crystal	symmetry	system	theory	remark	result	expt.
U2RuGa8	P4/mmm	+2.4% uniaxial strain parallel to [001]	r2SCAN	not the ground state; doubtful	atomic volume 18.9 Å^3/atom	unstrained U2RuGa8 (P4/mmm): volume = 18.53 Å³/atom (diffraction)
Ti$_6$Ge$_2$Si	P-62m	-	HISS+SOC	-	mean density of states in a window of roughly ±0.2 eV centred on E$_F$ 0.406 states/eV per atom	-
Sc$_3$Cu$_3$SiSe$_8$	P-4	-	HSE06	-	atomic volume 25.0 Å^3/atom	-
CuKRb$_2$Cs$_2$As$_2$	R-3m	lattice parameters set to Cs$_2$Rb$_2$KCuSb$_2$ values	HSE06	-	average nearest-neighbor distance 3.276 Å; average distance from the As site to its first coordination shell 2.402 Å	-
HfPtNi4	F-43m	+1.12% shear strain between [001] and [110]	MS0	-	calculated electronic band gap 0.00 eV	-
silicon diselenide (SiSe$_2$)	P-3m1	(0001)-plane biaxial strain: +1.5%	M06-SX	-	calculated minimum direct band gap 2.044 eV; hole effective mass (harmonic mean over directions) 0.358 m_e	-
In$_2$AgAsS$_2$	I-4m2	-	mBEEF	-	atomic volume 26.3 Å^3/atom	-
SnIn$_2$Pd$_4$Sb	Pm	-	HSE06	-	atomic volume 19.3 Å^3/atom	-
Gd$_4$Rb$_3$CsSe$_8$	R-3m	-	PBEsol	-	E$_f$ -1.75 eV per atom	-
Cr$_2$Lu$_2$C$_3$	C2/m	(100)-plane biaxial strain: -0.8%	PET-MAD-S 1.6 (machine-learned potential)	-	E$_{strain}$ 1.095 meV atom⁻¹; ⟨σ$_∥$⟩ (tension positive) -1.819 GPa	-
PdCo$_3$Fe	P1	chemically ordered, P1	r2SCAN	-	mean density of states in a window of roughly ±0.4 eV centred on E$_F$ 0.823 states/eV per atom; near-E$_F$ spin polarization -69.56 %; largest atomic spin magnetic moment 2.939 μB	-
Fe$_3$YPb$_2$O$_8$	P4/mmm	-	HSE06	-	net magnetic moment μ 1.07 Bohr magnetons per atom	-
HfAgZn2	Fm-3m	on the lattice of LaAgZn2	HSE12	-	mean density of states in a window of roughly ±0.2 eV centred on E$_F$ 0.420 states/eV per atom; average v$_F$ 6.305 10⁵ m/s; modulus of rigidity (Hill average) 12.22 GPa; polycrystalline Young's modulus (Hill) 31.57 GPa; C11 32.40 GPa; C12 21.76 GPa	-
Cd$_5$FeY	P4/mmm	(110)-plane biaxial strain: +1.6%	PBEsol	not the ground state	net magnetic moment μ 0.00 Bohr magnetons per atom	-
V3NiS6	R-3	-	HSE06	doubtful	calculated electronic band gap 0.00 eV	-
Ga$_2$Zn$_2$MgSr	P-3m1	-	PET-OMat-S (machine-learned potential)	-	lowest zone-center optical phonon frequency (negative if imaginary) 55.95 1/cm	-